DFT results

1. hexagonal SnCsSb (space group P63mc): HSE06 hybrid DFT calculated minimum direct energy gap 0.63 eV
2. tetragonal PtZnTeO6 (space group P42nm), (101) surface plane: r2SCAN meta-GGA (remark: may be polar) γ_surf 1.55 J/m2
3. MgIn3Sb3Te (space group R3m): r2SCAN+rVV10 atomic volume 34.6 Å³/atom
4. SrLaRu2O6 (space group Pmn21): r2SCAN meta-GGA largest local moment 0.88 μ_B, saturation magnetisation μ_0M_s 0.28 T, magnitude of the spin polarization at the Fermi level 100 %, FM stabilisation energy against the most favourable competing order 36 meV per magnetic atom
5. Li3MgPt4Te4 (space group P-43m): r2SCAN+rVV10, from the optical spectrum intraband plasma energy ħω_p 4.96 eV
6. tetragonal KN3 (space group I4/mcm): r2SCAN meta-GGA shear modulus of elasticity 14 GPa, modulus of elasticity in tension 35 GPa
7. tetragonal Ga2BeS4 (space group I-4): G0W0@r2SCAN, with spin-orbit coupling where it matters, averaged at 300 K, over all directions G₀W₀ mean hole effective mass m_h* 0.89 m0
8. trigonal ZnSr4Si7 (space group P3m1): r2SCAN meta-GGA B_0 55 GPa
9. antiperovskite InLu3N (space group Pm-3m), spin-orbit: if heavy: the Boltzmann equation for a metal (on r2SCAN's electron-phonon coupling, with PBEsol's spin-orbit correction) phonon contribution to the electrical resistivity at 300 K at the r2SCAN level, with any spin-orbit coupling (SOC) correction included 23.46 uOhm cm, minimum over directions of the phonon-limited resistivity ρ at 300 K (r2SCAN, with SOC correction if any) 23.46 uOhm cm, resistivity anisotropy ρ_max/ρ_min (r2SCAN, with any spin-orbit correction) 1.00, r2SCAN electron mean free path at 300 K, including any spin-orbit correction 9.6 nm, Drude scattering time τ at 300 K 18.6 fs, line resistivity at 8 nm linewidth and 300 K (square cross-section, r2SCAN with any spin-orbit coupling correction) 53.4 uOhm cm
10. L10 AuCu (space group P4/mmm): r2SCAN+rVV10 atomic volume 14.3 Å³/atom [experiment: volume = 14.39 Å³/atom (diffraction)]
11. orthorhombic BiTa2Hf (space group Cmcm): r2SCAN meta-GGA atomic volume 20.8 Å³/atom
12. orthorhombic Zr6ON2 (space group Pnnm), (010) surface plane: r2SCAN meta-GGA γ_surf 2.37 J/m2
13. Bi2Sn2Te3 (space group R-3m): rev-vdW-DF2 atomic volume 32.9 Å³/atom
14. monoclinic Ni2PO4F (space group C2/c): r2SCAN+U enthalpy of formation -2.05 eV atom⁻¹
15. ScZr (space group P-6m2): G0W0@r2SCAN inelastic lifetime τ of 2 eV electrons in the G0W0 approximation 3.8 fs, λ_IMFP of electrons at an energy of 2 eV (G0W0) 0.9 nm, λ_IMFP of electrons at an energy of 5 eV (G0W0) 0.3 nm, τ_h at 2 eV (G₀W₀) 1.8 fs, hole IMFP at 2 eV (G0W0) 0.7 nm
16. tetragonal BiCa5LiS2F10 (space group I4mm): r2SCAN+rVV10 enthalpy of formation -3.55 eV atom⁻¹